Calculated properties

PET-OMAD-S (machine-learned potential) run on K5Na3S4 (P-43m, No. 215) finished: shear modulus (VRH average) = 8.67 GPa, E_Hill = 23.06 GPa, maximum zone-centre phonon frequency ω_max of the modelled cell = 211.2 1/cm, Na2S–K2S mixing energy (Fm-3m endmembers as reference) = 43.07 meV atom⁻¹, Hill-averaged Poisson ratio = 0.331, longitudinal sound speed in the polycrystalline material = 4.304 km/s
WC run on CaCN2 (R-3m, No. 166), ε_biax = +1.5% in the (0001) plane (remark: without LO-TO splitting) finished: highest-frequency Γ mode without LO–TO splitting = 2048 1/cm [experiment: unstrained CaCN2 (R-3m): highest zone-centre phonon 2031 cm⁻¹ (powder, IR absorption)]
DFT (PBEsol) run on rock salt HfC (Fm-3m, No. 225), under uniaxial strain of -1.5% in the [001] direction finished: density ρ = 13.07 g/cc, mean nearest-neighbor separation = 2.269 Å, shortest C–neighbor distance in the first coordination shell = 2.269 Å, longest C bond length in the first coordination shell = 2.309 Å, mean lateral strain ε_lat = 0.253 % [experiment: unstrained HfC (NaCl type, Fm-3m): density 12.67 g/cm³ (X-ray density)]
DFT (PBE) run on beta-AgI finished: volume = 36 Å^3/atom [experiment: volume 34.03 Å³/atom (diffraction)]
DFT (PBEsol) run on rutile RuO2, ε_biax = +3% in the (001) plane finished: c-axis resistivity scaling figure of merit (ρ_0λ) = 10.15 10⁻¹⁶ Ω m², strain energy = 22.49 meV atom⁻¹, mean in-plane stress σ_∥ (positive = tensile) = 10.52 GPa
r2SCAN meta-GGA run on KYS2 (R-3m, No. 166) finished: computed E_g (direct) = 3.414 eV
DFT (PBE) run on Pt2Cu (P-3m1, No. 164), same cell size and shape as Al2Cu finished: density of states N(E) averaged over approximately E_F ± 0.2 eV = 1.231 states/eV per atom, average band velocity magnitude at E_F = 3.770 10⁵ m/s
r2SCAN meta-GGA run on Ti2VCN2 (I4mm) finished: density of states N(E) averaged over approximately E_F ± 0.2 eV = 0.448 states/eV per atom, direction-averaged Drude plasma frequency = 5.430 eV, free-carrier plasma energy in the ab plane = 6.268 eV, ω_p ∥ c = 3.142 eV, directionally averaged resistivity–mean free path product = 8.358 10⁻¹⁶ Ω m², in-plane ρ_0 × λ (⊥ c) = 6.458 10⁻¹⁶ Ω m²
DFT (PBEsol) run on GaBAs2 (P-4m2, No. 115) (remark: without LO-TO splitting) finished: highest-frequency Γ mode without LO–TO splitting = 621 1/cm
DFT (PBEsol) run on VP2 (P6/mmm, No. 191) (remark: doubtful: the cell is unstable against strain in DFT) finished: elastic stiffness coefficient c11 = 136.6 GPa, elastic stiffness coefficient c12 = 154.1 GPa, elastic stiffness coefficient c13 = 107.9 GPa, elastic stiffness coefficient c33 = 256.8 GPa, elastic stiffness coefficient c44 = -99.09 GPa
DFT (PBEsol) run on BeTe (F-43m) finished: shear modulus (VRH average) = 40.71 GPa, E_Hill = 99.73 GPa, elastic stiffness coefficient c11 = 100.0 GPa, elastic stiffness coefficient c12 = 40.55 GPa, elastic stiffness coefficient c44 = 50.23 GPa, Hill-averaged Poisson ratio = 0.225 [experiment: BeTe (F-43m): C11 89 GPa (film, Raman frequencies of folded acoustic phonons)]
PET-OMat-S (machine-learned potential) run on alpha-Ta2C (P-3m1) finished: volume = 14 Å^3/atom [experiment: volume 13.77 Å³/atom (293 K, diffraction)]
DFT (PBE) run on LaRu2 (P6/mmm, No. 191) finished: density of states N(E) averaged over approximately E_F ± 0.2 eV = 1.120 states/eV per atom, average band velocity magnitude at E_F = 3.291 10⁵ m/s
DFT (PBEsol) run on Mg2ZnTe3 (I-4m2, No. 119) finished: harmonic mean of the directional hole effective masses = 0.326 m_0, shear modulus (VRH average) = 14.41 GPa, E_Hill = 38.63 GPa, elastic stiffness coefficient c11 = 64.57 GPa, elastic stiffness coefficient c12 = 21.68 GPa
HSE03 run on Zn2SSe (P3m1, No. 156) finished: computed E_g = 2.5 eV
GW (G0W0@PBE) run on BaS (Fm-3m, No. 225), same cell size and shape as SrS finished: computed E_g = 2.8 eV [experiment: unstrained BaS (rock salt, Fm-3m): band gap 3.78 eV (indirect)]
MACE-MPA-0 (machine-learned potential) run on Hf2CB (R-3m) finished: volume = 13 Å^3/atom
HSE06@PBE run on defect chalcopyrite HgGa2S4 finished: computed E_g (direct) = 2.686 eV [experiment: smallest direct gap 2.84 eV (thiogallate, 300 K, optical)]
DFT-LDA run on BaPbW2O8 (I-4) finished: volume = 15 Å^3/atom
DFT (PBEsol) run on GaBNP (P3m1, No. 156), ε_biax = +3% in the (0001) plane finished: computed E_g = 0.3 eV
DFT-LDA run on θ-TaN (P-6m2), +4.5% uniaxial strain along [0001] finished: density of states N(E) averaged over approximately E_F ± 0.2 eV = 0.034 states/eV per atom, strain energy = 50.66 meV atom⁻¹, applied uniaxial stress (σ > 0 for tension) = 34.12 GPa
PET-OMAD-S (machine-learned potential) run on CsI (Fm-3m, No. 225) finished: volume = 56 Å^3/atom [experiment: CsI (Pm-3m): volume 47.62 Å³/atom (diffraction)]
r2SCAN meta-GGA run on Al3N2P (P3m1, No. 156) finished: B_0 = 138 GPa
GW (G0W0@LDA) run on macedonite (PbTiO3), ε_biax = -2% in the (001) plane finished: computed E_g (direct) = 4.341 eV
r2SCAN meta-GGA run on face-centered cubic Ti, under 12 GPa pressure finished: density of states N(E) averaged over approximately E_F ± 0.2 eV = 1.414 states/eV per atom, average band velocity magnitude at E_F = 3.957 10⁵ m/s, direction-averaged Drude plasma frequency = 6.338 eV, directionally averaged resistivity–mean free path product = 5.274 10⁻¹⁶ Ω m² [experiment: Ti (P63/mmc) at ambient pressure: plasma energy 2.52 eV (Drude fit by eye to infrared optical constants)]
PET-MAD-S 1.6 (machine-learned potential) run on rutile ZnF2 (P4_2/mnm, No. 136) finished: volume = 12 Å^3/atom [experiment: volume 11.56 Å³/atom (293 K, diffraction)]
GW (G0W0@PBE) run on cubic AlAs finished: computed E_g (direct) = 2.936 eV [experiment: smallest direct gap 2.9 eV (zinc blende, photoresponse of surface barrier contact)]
r2SCAN meta-GGA run on zinc-blende GaP (F-43m) finished: harmonic mean of the directional hole effective masses = 0.225 m_0 [experiment: hole mass 0.67 m_e (300 K)]
DFT-LDA run on NbRuRhAl (P4mm, No. 99) finished: computed E_g = 0.0 eV
HSE06@PBE run on hexagonal La2O3 (P-3m1), at 8 GPa finished: computed E_g (direct) = 5.732 eV [experiment: La2O3 (C-form, Ia-3): optical gap 5.6 eV (film, onset of strong absorption, UV absorption edge)]
r2SCAN meta-GGA run on osbornite (TiN), under uniaxial strain of +2.4% in the [001] direction finished: volume = 10 Å^3/atom [experiment: unstrained TiN (Fm-3m): volume 9.51 Å³/atom (diffraction)]
PBE+D4 run on B1 NaF finished: computed E_g = 6.3 eV [experiment: band gap 11.5 eV (approximate)]